Simulation summary

LiAuSn₂ (10-10) [No. 164], 15.0 Å thick; PET-OMat-S (machine-learned potential); surface energy 0.5 J/m^2
FeB-type HfSi; DFT-PBEsol; lattice constant a 6.832 angstrom; unit-cell parameter b 3.760 angstrom; lattice parameter c 5.204 angstrom; ρ 10.27 g/cm3; average distance from each atom to its closest neighbor 2.569 angstrom; shortest interatomic distance 2.451 angstrom; vs measured: a = 6.889, b = 3.772, c = 5.223 Å (diffraction, on the paper's own axes), density 10.27 g/cm³ (FeB type)
Sn₄S₇Se [No. 6], free-standing 2D crystal, number of layers: 1; PBE+D3(BJ) (remark: doubtful); ionization potential (IP) 6.6 eV
HfZrVN3 [P3m1], W substituting for Zr, 1 in 4; SCAN; spin polarization near the Fermi level -20.24 %; total spin moment per cell 0.701 Bohr magnetons; maximum spin magnetic moment on a single atom 1.611 Bohr magnetons
Mo₃Te₅Se, free-standing 2D crystal; PW91 (remark: doubtful: it includes the strain energy of another functional's geometry); ΔE_mix vs. isostructural 2D MoTe₂ and 2D MoSe₂ 5.931 meV per atom
ScNbS₄ [No. 10], free-standing 2D crystal, number of layers: 1; PBE+D3(BJ); E_vac − EF 6.1 eV
Ga₂Al₅As₅Sb₂ [No. 8], Zn on the Al site (Zn_{Al}) (site 1 of 5), site fraction 1/15; PBEsol+D3(BJ); calculated max. energy gap near EF 0.491 eV; calculated HOMO-LUMO gap 0.000 eV
In₃AlGa₂P₃As₃ [No. 157], neutral In antisite on the P site (In_{P}), supercell of 36 atoms; DFT-PBE (remark: doubtful: the moment doesn't fit the electron count, so bands are partly filled on this k-mesh); total spin moment per cell 0.744 Bohr magnetons; maximum spin magnetic moment on a single atom 0.049 Bohr magnetons
TiCuAl3 [P3m1], Rh substituting for Cu, 1 in 6; DFT-PBEsol; substitution energy -1.7 eV
Th₂FeReB₈ [No. 38]; PET-OMat-S (machine-learned potential); bulk elastic modulus 220 GPa
Ga₃NO₃ (0001) [No. 176], 4.7 Å thick; HSE06@PBE; electron affinity (EA) 4.3 eV
ZrTiCS (11-20) [No. 160], 10.0 Å thick; DFT-PBE; density of states within about 0.2 eV of the Fermi energy 0.370 states/eV per atom
Mg3ZnO4 [Pm-3m]; DFT-HSE06; calculated electronic band gap 4.1 eV
Ta₃B₂, (100)-oriented slab, ~9 Å thick, outermost Ta replaced by Mo; DFT-PBE; E_vac − EF 4.4 eV
Ga₃P₂As (0 1 0) [No. 44], 11.8 Å thick; DFT-PBE; surface energy 0.7 J/m^2
β-Lu₂Si₂O₇ (1 1 0), 15.9 Å thick; DFT-r2SCAN (remark: doubtful: it includes the strain energy of another functional's geometry); surface energy 1.2 J/m^2
Sr₂HfSnO₆ (1 0 0) [No. 87], 8.7 Å thick; MACE-MPA-0 (machine-learned potential); surface energy 1.2 J/m^2
LiRh₂As (1 1 0) [No. 225], 8.3 Å thick; DFT-r2SCAN; density of states within about 0.2 eV of the Fermi energy 0.513 states/eV per atom
AlSb [F-43m]; DFT-PBE; calculated direct gap Eg,dir 1.492 eV; vs measured: smallest direct gap 2.22 eV
Ti3MoSi8 [C222]; DFT-PBEsol; density of states within about 0.4 eV of the Fermi energy 0.319 states/eV per atom
zinc blende AlAs [No. 216], neutral Al antisite on the As site (Al_{As}), supercell of 32 atoms; DFT-PBE; mean radial shift ⟨Δr⟩ of the defect's first neighbours (negative if inward) 0.094 angstrom; max. displacement of host atoms 0.094 angstrom
HfSnGeSiO8 [Imm2]; MACE-MPA-0 (machine-learned potential); G_Hill 95.42 GPa; E_VRH 246.1 GPa; ω_max(Γ) of the simulation cell 835.2 1/cm
cubic Mg₂Si (1 1 0), 11.2 Å thick; DFT-r2SCAN; ionization potential (IP) 4.1 eV
CaCuP [P63/mmc], (11-20) surface, 4.0 Å film; DFT-PBEsol; electron affinity (EA) 2.9 eV